First-principles data

L12 FeNi3 (Pm-3m); DFT-LDA; density of states within about 0.2 eV of the Fermi level 0.717 states/eV per atom; mean Fermi velocity 3.083 10⁵ m/s; spin polarisation near the Fermi level -57.49 %; largest spin moment on one atom 3.010 μB; vs measured: ordered moment 2.75 μB (for Fe, neutron diffraction)
WMo5 (C2/m); WC; density of states within about 0.2 eV of the Fermi level 0.596 states/eV per atom
Nb2ZrN (P4/nmm); r²SCAN+SOC (remark: doubtful: the average over energy may be far from the value at the Fermi level itself, and can even change the other way); density of states within about 0.2 eV of the Fermi level 0.675 states/eV per atom
MgZr3N (Pmmm), -3.6% biaxial strain in the (100) plane; r2SCAN meta-GGA; density of states within about 0.2 eV of the Fermi level 0.484 states/eV per atom; energy relative to the unstrained cell 41.51 meV/atom; mean in-plane stress, positive in tension -10.29 GPa
SnRuIrTi (I-4m2); r2SCAN meta-GGA; density of states within about 0.2 eV of the Fermi level 0.297 states/eV per atom; mean Fermi velocity 6.123 10⁵ m/s
CGe2Si5 (R3m); optB86b-vdW; density of states within about 0.2 eV of the Fermi level 0.083 states/eV per atom
AgPt2B (R3m); AM05; density of states within about 0.2 eV of the Fermi level 0.258 states/eV per atom; mean Fermi velocity 6.857 10⁵ m/s
NbPd2Al (P4/mmm), at 4 GPa; HSE06 hybrid DFT; density of states within about 0.2 eV of the Fermi level 0.476 states/eV per atom; mean Fermi velocity 5.682 10⁵ m/s
1T-TiSe2, +1.2% [11-20] uniaxial strain; DFT-LDA; density of states within about 0.2 eV of the Fermi level 0.334 states/eV per atom; mean Fermi velocity 4.360 10⁵ m/s; energy relative to the unstrained cell 0.712 meV/atom; uniaxial stress, positive in tension 1.342 GPa
AgNi2Sb (Fm-3m); DFT-LDA; density of states within about 0.2 eV of the Fermi level 0.519 states/eV per atom; mean Fermi velocity 6.127 10⁵ m/s
corundum V2O3 (R-3c), (11-20) plane strained biaxially by +2%, remaining dimensions unchanged; optB88-vdW; density of states within about 0.2 eV of the Fermi level 0.312 states/eV per atom; spin polarisation near the Fermi level 31.61 %; largest spin moment on one atom 1.048 μB; vs measured: unstrained V2O3 (R-3c): ordered moment 1.2 μB (for V)
RhPt2Mo4Nb (P-4m2); SOGGA11; density of states within about 0.2 eV of the Fermi level 0.453 states/eV per atom
Ag2Sb (Fm-3m); BEEF-vdW; density of states within about 0.2 eV of the Fermi level 0.423 states/eV per atom; mean Fermi velocity 8.194 10⁵ m/s
CuBa2 (I4/mmm), using the Ba2Ag cell parameters; HSE06 hybrid DFT; density of states within about 0.2 eV of the Fermi level 0.940 states/eV per atom; mean Fermi velocity 4.141 10⁵ m/s
PtZrGe (P-62m); r2SCAN meta-GGA; density of states within about 0.2 eV of the Fermi level 0.373 states/eV per atom
TaW3Ru2 (Cmmm), on the lattice of TaW3Ag2; DFT-LDA; density of states within about 0.2 eV of the Fermi level 1.322 states/eV per atom
YAu5 (P-62m); r2SCAN meta-GGA (remark: doubtful: the average over energy may be far from the value at the Fermi level itself, and can even change the other way); density of states within about 0.2 eV of the Fermi level 0.425 states/eV per atom
MgAg5 (F-43m); DFT (PBEsol); density of states within about 0.2 eV of the Fermi level 0.360 states/eV per atom
SnSiGe2 (P3m1), at 4.5 GPa; r²SCAN+SOC; density of states within about 0.2 eV of the Fermi level 0.064 states/eV per atom
CrNb5 (Cmmm), -2.4% (010) biaxial strain; HSE06 hybrid DFT; density of states within about 0.2 eV of the Fermi level 0.949 states/eV per atom; energy relative to the unstrained cell 7.949 meV/atom; mean in-plane stress, positive in tension -2.276 GPa
NbW2 (Cmcm), (100) plane strained biaxially by +2.4%, remaining dimensions unchanged; MS2; density of states within about 0.2 eV of the Fermi level 0.457 states/eV per atom
Ti3HfP2 (I4mm); DFT-LDA; density of states within about 0.2 eV of the Fermi level 0.572 states/eV per atom
fcc Cu, applied [001]–[110] shear of +5.4%; rSCAN; density of states within about 0.2 eV of the Fermi level 0.282 states/eV per atom; mean Fermi velocity 11.56 10⁵ m/s; shear stress 4.862 GPa
Rh2PdSi2 (P4/mbm); r2SCAN meta-GGA; density of states within about 0.2 eV of the Fermi level 0.373 states/eV per atom